According to r2SCAN, monoclinic Na3PdIn3O8 [C2/m, no. 12] has a bulk modulus of 89 GPa.
At the r2SCAN level, PrAg5Al7 [Imm2] shows a volume of 17.8 Å³ per atom.
At the HSE06 level, chalcopyrite CuInS2 [I-42d] shows a computed least direct gap of 1.29 eV, a computed band gap with spin-orbit coupling of 1.28 eV, a density of 4.68 g/cm³ and an energy above competing phases of -80 meV/atom. In the lab, it shows a band gap of 1.5 eV (tetragonal, direct), a band gap of 1.53 eV (chalcopyrite, 300 K) and a density of 4.75 g/cm³ (chalcopyrite).
According to r2SCAN+rVV10, rock-salt ScAs [Fm-3m, no. 225] has an energy of formation of -1.61 eV per atom. As measured, ScAs (Fm-3m) has a formation enthalpy of -65.2 kcal/mol (NaCl structure).
According to AFQMC on the volume (with the RPA's size correction), trigonal CaTiTeO6 [P312, no. 149] has a bulk modulus by AFQMC of 103.9 GPa, a volume by AFQMC of 12.76 Å³ per atom and a correction by AFQMC to the volume of -0.5 %.
According to r2SCAN, rhombohedral Ti2NbMo2 [R-3m, no. 166] (remark: the magnetic order is undecided) has a net moment of 0.06 μB per atom.
At the r2SCAN level, CsCl-type TaMo shows a shear modulus of 80 GPa and a Young's modulus of 217 GPa.
At the r2SCAN+rVV10 level, rhombohedral ordered CdTe0.8Se0.2 [R3m, no. 160] shows a density of 5.74 g/cm³, an energy above competing phases of 11 meV/atom and a cohesive energy of 2.48 eV/atom.
At the r2SCAN level, orthorhombic ordered CdSe0.75S0.25 [Pmn2_1, no. 31] shows a net moment of 0.00 μB per atom.
According to r2SCAN+U, monoclinic Fe5Cr(PO4)6 [C2/m, no. 12] has a largest atomic moment of 3.99 μB, a magnetisation of 0.06 T and a lead of parallel spins over the best other order of -18 meV per magnetic atom.
At the r2SCAN level, the (12-34) surface of Y3ZnIn2 [P-3m1] shows a surface energy of 1.11 J/m².
According to r2SCAN, γ-P3N5 [Imm2] has an energy of formation of -0.33 eV per atom. When P3N5 (phase not stated) is measured, the formation enthalpy is -71.4 kcal/mol (relative to white phosphorus).
At the HSE06 level, Rb3LiPb4 [Cmcm] shows a computed band gap of 0.55 eV.
According to HSE06, chalcopyrite ZnSiAs2 [I-42d] has an energy of formation of -0.27 eV per atom. Experiment gives it a formation enthalpy of -92.9 kJ/mol.
According to r2SCAN, hexagonal Zr2Mo3Co [P6_3/mmc, no. 194] has a net moment of 0.00 μB per atom.
According to r2SCAN+rVV10, CF4 [C2/c] has a net moment of 0.00 μB per atom.
At the r2SCAN level, orthorhombic DyNiZn [Pnma, no. 62] shows a bulk modulus of 97 GPa.
According to r2SCAN, orthorhombic Sr3CdS4 (010) [Pmmm, no. 47] has a surface energy of 0.41 J/m².
At the r2SCAN level, orthorhombic Mn3Fe5 (131) [Cmmm, no. 65] shows a surface energy of 2.32 J/m².
According to HSE06, monoclinic AsSe2 [C2, no. 5] has a computed least direct gap of 2.18 eV.
At the r2SCAN+rVV10 level, monoclinic Ga2AlTe3 [C2/m, no. 12] shows a net moment of 0.00 μB per atom.
According to r2SCAN, tetragonal KAuF4 [I4/mcm, no. 140] has a density of 5.07 g/cm³, an energy above competing phases of -109 meV/atom and a cohesive energy of 3.26 eV/atom. In experiments on it, the density is 5.07 g/cm³ (KBrF4 type, powder, X-ray density).
At the r2SCAN level, FePd12Sn3 [P4/mmm] shows an energy of formation of -0.40 eV per atom.
At the r2SCAN+DMFT at 600 K with a fixed double counting, paramagnetic level, orthorhombic Y2Co5B4 [Fmmm, no. 69] shows a paramagnet's gap by DMFT of 0.0 eV, a mass enhancement by DMFT of 1.22, an electronic heat capacity coefficient γ by DMFT, per formula unit of 16.2 mJ/(mol K²), a largest instantaneous local moment along one axis by DMFT of 1.39 μB and a paramagnet's largest lasting local moment along one axis by DMFT of 0.16 μB.
At the r2SCAN level, orthorhombic LaIrO3 [Pnma, no. 62] shows a shear modulus of 55 GPa and a Young's modulus of 150 GPa.
According to r2SCAN, hexagonal AlTi2V2N3 [P6_3/mmc, no. 194] has a computed band gap of 0.00 eV.
According to r2SCAN, monoclinic Sc2Zr2Co2In5 [P2/m, no. 10] has a bulk modulus of 86 GPa.
According to r2SCAN, the (100) surface of Rb2NaScF6 [Fm-3m] has an ionization potential of 6.96 eV.
At the r2SCAN level, rhombohedral Y3IrO6 (0001) [R-3, no. 148] (remark: may be polar) shows a surface energy of 1.33 J/m².
According to r2SCAN, tetragonal NbSiO4 [I4_1/amd, no. 141] has a shear modulus of 87 GPa and a Young's modulus of 230 GPa.
According to r2SCAN, L21 Co2TiAl (210) has a surface energy of 2.89 J/m².
According to r2SCAN, monoclinic RbSi2O4(OH) [C2/m, no. 12] has a volume of 14.7 Å³ per atom.